{"formula": "AgCuFeCrO₄", "sg": "No. 13", "xc": "r2SCAN+U", "volume [Å³/atom]": 11.7}
{"formula": "Fe2Co4AlGe", "sg": "P4/mmm", "case": "double counting: fixed, kelvin: 600", "xc": "r2SCAN+DMFT at 600 K with a fixed double counting, paramagnetic", "paramagnet's gap by DMFT [eV]": 0.0, "paramagnet's largest lasting local moment along one axis by DMFT [μB]": 2.58, "largest instantaneous local moment along one axis by DMFT [μB]": 2.79}
{"formula": "NiPd₂Zn", "sg": "No. 123", "xc": "r2SCAN", "remark": "the magnetic order is undecided", "largest atomic moment [μB]": 0.91, "magnetisation [T]": 0.21, "size of the spin polarisation at Fermi level [%]": 59, "lead of parallel spins over the best other order [meV per magnetic atom]": 2}
{"formula": "La₃InO₆", "sg": "No. 14", "xc": "r2SCAN", "formation energy [eV/atom]": -3.18}
{"formula": "CuHgO2", "sg": "P41212", "xc": "r2SCAN+U", "formation energy [eV/atom]": -0.59}
{"formula": "Fe4Ir", "sg": "I4/mmm", "xc": "r2SCAN", "volume [Å³/atom]": 12.5}
{"formula": "Ta₃N₂", "sg": "No. 162", "xc": "r2SCAN", "density [g/cm³]": 15.46, "energy above competing phases [meV/atom]": 50, "cohesive energy [eV/atom]": 7.80, "states at Fermi level [per eV per atom]": 0.26}
{"formula": "orthorhombic lanthanum iron oxide", "case": "transition: Néel", "xc": "r2SCAN fit to orders, Monte Carlo", "Néel temperature by the fit to orders [K]": 780, "experimental value": "Néel temperature = 743 K (distorted perovskite, canted antiferromagnet with weak ferromagnetism)"}
{"formula": "nickel beryllide", "sg": "No. 198", "xc": "r2SCAN", "density [g/cm³]": 6.25, "energy above competing phases [meV/atom]": 170, "cohesive energy [eV/atom]": 4.52, "states at Fermi level [per eV per atom]": 0.31, "experimental value": "NiBe (Pm-3m): density = 6.252 g/cm³ (X-ray density)"}
{"formula": "Cr₂Zn(101̄1) surface", "sg": "No. 164", "xc": "r2SCAN", "work function [eV]": 3.70}
{"formula": "Li₂FeF₄", "sg": "No. 43", "xc": "r2SCAN+U", "magnetic moment [μB/atom]": 0.00}
{"formula": "LaY₂GaO₆", "sg": "No. 9", "xc": "r2SCAN", "density [g/cm³]": 5.69, "energy above competing phases [meV/atom]": 27, "cohesive energy [eV/atom]": 6.61}
{"formula": "Mn2O2(SO4)", "sg": "R3m", "xc": "r2SCAN+U", "bulk modulus [GPa]": 53}
{"formula": "Co₃MnSe₄", "sg": "No. 111", "xc": "r2SCAN+rVV10", "density [g/cm³]": 5.68, "energy above competing phases [meV/atom]": 111, "cohesive energy [eV/atom]": 4.00, "states at Fermi level [per eV per atom]": 0.34}
{"formula": "Ba2Y2S5", "sg": "Pnma", "xc": "r2SCAN", "volume [Å³/atom]": 30.7}
{"formula": "dithallium selenide", "sg": "No. 157", "xc": "HSE06+D3", "theoretical band gap [eV]": 1.10}
{"formula": "Ta₂Ni₅Ir₂Se", "sg": "No. 139", "xc": "a learned potential, on a structure that the potential relaxed and DFT didn't", "volume by a learned potential, on a structure that it relaxed and DFT didn't [Å³ per atom]": 14.03, "formation energy by a learned potential, on a structure that it relaxed and DFT didn't [eV per atom]": -0.444, "energy above rivals by a learned potential, on a structure that it relaxed and DFT didn't [meV per atom]": 23}
{"formula": "TlTcO₃", "sg": "No. 221", "case": "j: 0.1, double counting: following, bands: pbesol, kelvin: 600", "xc": "PBEsol+DMFT at 600 K with J = 0.1 eV, paramagnetic", "paramagnet's gap by DMFT [eV]": 0.0, "mass enhancement by DMFT": 1.22, "electronic heat capacity coefficient γ by DMFT, per formula unit [mJ/(mol K²)]": 6.8, "paramagnet's largest lasting local moment along one axis by DMFT [μB]": 0.19, "largest instantaneous local moment along one axis by DMFT [μB]": 1.59}
{"formula": "Li₂Tc₄O₉(112) surface", "sg": "No. 15", "xc": "r2SCAN", "surface energy [J/m2]": 1.38}
{"formula": "NbBeB", "sg": "No. 187", "xc": "r2SCAN", "magnetic moment [μB/atom]": 0.00}
{"formula": "mackinawite (iron monosulfide)", "sg": "No. 129", "xc": "r2SCAN+rVV10", "volume [Å³/atom]": 18.4, "experimental value": "volume = 17.03 Å³/atom (298 K, diffraction)"}
{"formula": "Cu₂RuTe₃", "sg": "No. 12", "xc": "r2SCAN+rVV10", "density [g/cm³]": 7.74, "energy above competing phases [meV/atom]": 172, "cohesive energy [eV/atom]": 3.81, "states at Fermi level [per eV per atom]": 0.37}
{"formula": "TiIn₂Ge", "sg": "No. 129", "xc": "r2SCAN", "volume [Å³/atom]": 22.1}
{"formula": "Bi₂CuO₆", "sg": "No. 14", "xc": "r2SCAN", "density [g/cm³]": 8.36, "energy above competing phases [meV/atom]": 88, "cohesive energy [eV/atom]": 3.66, "states at Fermi level [per eV per atom]": 0.24}